Computed values

Ag2ZrTeO6 in R-3 by PBE0 -> theoretical minimum direct energy gap 4.39 eV, D_calc 7.19 g/cm3, decomposition energy ΔEd (compound minus competing phases) 8 meV atom⁻¹
ordered MgGe0.5Si0.5N2 in Pmn2_1 by r²SCAN -> formation energy from the elements -1.00 eV per atom
SrZn2O3 in Immm, carriers: electrons by HSE06 with spin-orbit coupling where it matters, over all directions -> effective mass of electrons 0.32 m₀
SrCaLaBiO6 in P2_1 by r2SCAN+rVV10 -> shear modulus 58 GPa, Young's modulus E 150 GPa
MnFe6Sn in Cmmm by r²SCAN -> magnetic moment per atom 2.48 μB per atom
AuGaSn in P4/nmm by r2SCAN+rVV10 -> shear modulus 14 GPa, Young's modulus E 40 GPa
RbNb3O6(TeO3)2 in Pbcm by r2SCANh -> theoretical band-gap energy 3.75 eV
MgAuGa(30-32) in P-62m by r²SCAN -> surface energy per unit area 0.88 J m-2
kagome-staircase Ni3V2O8 by r²SCAN -> mean atomic volume 10.5 Å³ per atom [experimental value: volume = 10.74 Å³/atom (diffraction)]
PtAlGe in F-43m by the Boltzmann equation for a metal (on r2SCAN's electron-phonon coupling, with PBEsol's spin-orbit correction) -> electron MFP at 300 K 9.1 nm, intrinsic (phonon-limited) resistivity ρ at 300 K 13.91 μΩ·cm, electrical resistivity of a square nanowire 8 nm wide at 300 K (r2SCAN, with any SOC correction) 24.9 μΩ·cm, Drude momentum relaxation time of electrons at 300 K in r2SCAN, with any spin-orbit coupling correction included 8.8 fs, maximum-to-minimum directional resistivity ratio from r2SCAN with any spin-orbit coupling correction 1.00, phonon-limited resistivity at 300 K along the most conductive direction (r2SCAN, with any spin-orbit correction) 13.91 μΩ·cm
Sr2NiSi in R3m by r²SCAN -> D_calc 3.56 g/cm3, decomposition energy ΔEd (compound minus competing phases) 50 meV atom⁻¹, cohesive energy 3.60 eV per atom, total density of states (TDOS) at EF 0.94 per eV per atom
Y2Mg3 in I4/mmm by r²SCAN -> D_calc 3.11 g/cm3, decomposition energy ΔEd (compound minus competing phases) 31 meV atom⁻¹, cohesive energy 2.75 eV per atom, total density of states (TDOS) at EF 0.46 per eV per atom
NiRhSn4 in I422 by r²SCAN -> D_calc 9.18 g/cm3, decomposition energy ΔEd (compound minus competing phases) 80 meV atom⁻¹, cohesive energy 4.05 eV per atom, total density of states (TDOS) at EF 0.33 per eV per atom
HfCuGa in P63/mmc by r²SCAN -> formation energy from the elements -0.42 eV per atom
Y4GeS3 in I4/mmm by r²SCAN -> magnetic moment per atom 0.00 μB per atom
Cu2HgSiSeS3 in Pmn2_1 by r2SCANh -> formation energy from the elements -0.50 eV per atom